Calculated properties

Crystal & Space group & Method & B0 [GPa] & observed \\
\hline
Hg2Zn2S3Se & P3m1 & DFT (PBEsol) & 63 & - \\
RhCo4Al7 & Pmmm & SevenNet-l3i5 (machine-learned potential) & 136 & - \\
PtCoNi6 & P4/mmm, No. 123 & MACE-MPA-0 (machine-learned potential) & 222 & - \\
lead(II) metasilicate & Cmcm, No. 63 & MACE-MPA-0+D3(BJ) (machine-learned potential) & 123 & PbSiO3 (P2/c): bulk modulus 52 GPa (synchrotron X-ray diffraction in a diamond anvil cell with helium) \\
In2GaAlO6 & Cm, No. 8 & MACE-MPA-0 (machine-learned potential) & 145 & - \\
BaAg2Al & R-3m, No. 166 & PET-OMat-S (machine-learned potential) & 40 & - \\
Y4InN5 & R-3m & MACE-MPA-0 (machine-learned potential) & 155 & - \\
In6GaSb7 & R3m & PET-OMAD-S (machine-learned potential) & 43 & - \\
ordered InP0.5As0.5 & P-4m2, No. 115 & PET-MAD-S 1.6 (machine-learned potential) & 60 & - \\
α-Sn & Fd-3m & r2SCAN+rVV10 & 46 & bulk modulus 43 GPa (diamond cubic (alpha)) \\
Sc3Mn3Sn2 & P-6m2, No. 187 & MACE-MPA-0 (machine-learned potential) & 48 & - \\
HfTaZrN3 & P3m1, No. 156 & PET-OMat-S (machine-learned potential) & 269 & - \\
Li3Ag3Sn2 & Pmm2, No. 25 & DFT (PBE) & 52 & - \\
FeCo2NiB2 & Cm & PET-OMat-S (machine-learned potential) & 255 & - \\
ZrPtS2Te2 & Cm, No. 8 & PET-MAD-S 1.6 (machine-learned potential) & 37 & - \\
BaMg2Al2 & Cm, No. 8 & PET-OMat-S (machine-learned potential) & 32 & - \\
wurtzite cadmium(II) telluride & P63mc, No. 186 & PET-OMAD-S+D3(BJ) (machine-learned potential) & 45 & CdTe (cubic ZnS type, F-43m): bulk modulus 42 GPa (mean cation polyhedral modulus, equals crystal's by symmetry) \\
InGa4AlP6 & R3, No. 146 & DFT (PBEsol) & 81 & - \\
Co3N4 & Fd-3m, No. 227 & DFT (LDA) & 330 & - \\
Ge9Si & I-4m2 & GFN1-xTB (tight binding) & 69 & - \\
ScInGa2O6 & P-3m1, No. 164 & DFT (PBEsol) & 191 & - \\
copper & Fm-3m, No. 225 & DFT (PBEsol) & 169 & bulk modulus 140 GPa (293 K, soft) \\
Ba2HfNbO6 & P4/mmm, No. 123 & PET-MAD-S 1.6 (machine-learned potential) & 168 & - \\
ordered FeSn0.5Si0.5 & P-6m2, No. 187 & MACE-MPA-0 (machine-learned potential) & 129 & - \\